First-principles data

LiIrAs₂O₆ [R3]; PBEsol; shear modulus (Hill average): 35.00 GPa; Young's modulus (Hill average): 79.98 GPa; elastic constant C11: 192.2 GPa; elastic constant C12: 56.03 GPa; elastic constant C13: 1.16 GPa; elastic constant C33: 19.08 GPa
Ga₂PAs [P3m1], -1% biaxial strain in the (0001) plane; r²SCANh; calculated band gap: 1.83 eV [observed: unstrained Ga2PAs (alloy, F-43m): band gap = 2.0 eV (300 K)]
LuTaN2 [P63/mmc]; rev-vdW-DF2 (remark: doubtful: it includes the strain energy of another functional's geometry); formation energy: -1.82 eV/atom
MgInAlTe₄ (magnesium indium aluminum telluride) [I4̄], +2% uniaxial strain along [100], other dimensions held; r2SCAN; lowest optical phonon at the zone centre (negative if imaginary): 56.04 cm⁻¹; mean electronic relative permittivity: 6.800; long-wavelength refractive index (mean over directions): 2.608
TiGeO₄ [I4̄m2], -2.4% biaxial strain in the (110) plane; SevenNet-l3i5 (machine-learned potential); volume: 11.1 Å³/atom
Ca₂LaTaO₆ (calcium lanthanum tantalum oxide) [R3̄]; PBEsol; elastic Debye temperature: 452.6 K
Rb₂KInBr₄ (rubidium potassium indium bromide) [P2/m]; r²SCAN+rVV10+SOC; calculated smallest direct gap: 3.375 eV
NaAuBaTe2 [P2/c]; PET-OMat-S (machine-learned potential); elastic Debye temperature: 118.3 K
TiHfTaGe6 [P2], at 3 GPa; r2SCAN; lowest optical phonon at the zone centre (negative if imaginary): 85.97 cm⁻¹
Sn₂PbGeSe₈ [P2/m]; rVV10; formation energy: -0.17 eV/atom
MgCdZn₂Se₄ (magnesium cadmium zinc selenide) [P4̄2m]; PBEsol (remark: without LO-TO splitting); highest zone-center phonon: 296 cm-1
infinite-layer SrCuO₂ [P4/mmm], +1.2% uniaxial strain along [110]; r2SCAN; resistivity at 300 K: 11.8 μΩ cm